DFT results

| Crystal | Space group | Method | Remark | V/N [A^3/atom] | expt. |
|---|---|---|---|---|---|
| Pb₄SnSeS₄ | Imm2 | PET-MAD-S 1.6 (machine-learned potential) | - | 27 | - |
| elemental selenium | C2 | revPBE+D3(BJ) | - | 23 | Se (P21/c): volume = 30.28 Å³/atom (diffraction) |
| Sb₂BiBrI₂ | P2₁ | PET-MAD-S 1.6+D3(BJ) (machine-learned potential) | doubtful: it relaxed to a cell whose proportions differ from the given one's by over 8% | 35 | - |
| niobium diarsenide | C2/m | PET-OMAD-S+D3(BJ) (machine-learned potential) | - | 17 | volume = 18.01 Å³/atom (295 K, diffraction) |
| Sn₃Ge₃Se₃TeS₂ | Amm2 | PET-OMAD-S (machine-learned potential) | - | 24 | - |
| w-boron nitride | P6₃mc | PET-MAD-S 1.6 (machine-learned potential) | - | 6 | BN (F-43m): volume = 5.91 Å³/atom (diffraction) |
| PtPdAl₂ | P4/mmm | PBEsol | - | 14 | - |
| CdHgZn2S4 | P3m1 | PET-OMat-S (machine-learned potential) | - | 23 | - |
| ordered PtGe₀.₅Si₀.₅ | Pmc2₁ | r2SCAN | - | 16 | - |
| BeBrCl | Ima2 | PET-OMAD-S+D3(BJ) (machine-learned potential) | - | 23 | - |
| rutile-type silicon(IV) oxide | - | SevenNet-0 (machine-learned potential) | - | 8 | volume = 7.75 Å³/atom (diffraction) |
| InCu₃O₂ | P2 | PBE | - | 16 | - |
| ordered Mg₀.₇Cd₀.₁Zn₀.₂S₀.₆Se₀.₄ | P1 | r2SCAN | - | 24 | - |
| GaAlSb2 | P-4m2 | PBE | - | 30 | - |
| Ba₂H₃NO₆ | P6̄2m | PBE | - | 14 | volume = 13.09 Å³/atom (150 K, diffraction) |
| hcp Rh | P63/mmc | PBE | - | 14 | Rh (Fm-3m): volume = 13.75 Å³/atom (diffraction) |
| hexagonal zinc monoselenide | - | PBE | - | 24 | volume = 22.39 Å³/atom (diffraction) |
| ordered In₀.₇₅Ga₀.₂₅N | Pm | GFN1-xTB (tight binding) | - | 16 | - |
| RhCu | P6̄m2 | PET-OMat-S (machine-learned potential) | - | 13 | - |
| ZrTiO4 | I-4m2 | SevenNet-0+D3(BJ) (machine-learned potential) | - | 13 | - |
| EuZn₂P₂ | P3̄m1 | PBEsol | - | 19 | - |
| PbSnSSe | R3m | PBE | - | 27 | - |
| LaLuS₃ | P2₁/m | PBE | - | 25 | - |
| Co₄Al₃Fe | Im3̄m | PET-OMat-S (machine-learned potential) | - | 12 | - |